Calculated properties

| Formula | Space group | Functional | Computed energy band gap [eV] | observed |
|---|---|---|---|---|
| Ba₁₈Y₁₁BiMo₆O₅₄ | C2/m | r2SCAN | 0.1 | - |
| Cs₃LaH₆ | Fm-3m | HSE06 | 3.1 | - |
| niobium(V) oxide | P4/n | HSE06 | 4.0 | Nb2O5 (phase not stated): band gap 3.49 eV (approximate) |
| tetragonal lithium indium oxide | - | HSE06 | 3.4 | optical gap 4.0 eV (from a Tauc plot, at an unstated temperature, by diffuse reflectance, on a powder) |